First-principles data

| formula | space group | functional | result | experiment |
|---|---|---|---|---|
| Zr₅InSi₃ | P6₃/mcm | r2SCAN meta-GGA | bulk modulus B0 125 GPa | - |
| gallium sesquiselenide | C2/m | r2SCAN+rVV10 shifted to the HSE06 gap | n∞ 2.66; electronic contribution to the dielectric constant 7.10; index of refraction at 589 nm 2.94; birefringence in the long-wavelength limit 0.298; birefringence Δn at 589 nm 0.440; photon energy at which the direct absorption coefficient reaches 1 μm⁻¹ 2.30 eV | Ga2Se3 (F-43m): refractive index = 2.7 (Wemple-DiDomenico fit to the index from reflectance below the gap); Ga2Se3 (phase not stated): electronic permittivity = 8.9 |
| BaGa₃Al₄ | P4/mmm | r2SCAN meta-GGA | L* value 82; redness (a*) 5; color parameter b* -6; C* value in CIELAB color space 7 | - |
| Mo₄Mn₃ | P6/mmm | r2SCAN meta-GGA | product of resistivity and electron mean free path along the least favourable axis 29.4 ×10⁻¹⁶ Ω m² | - |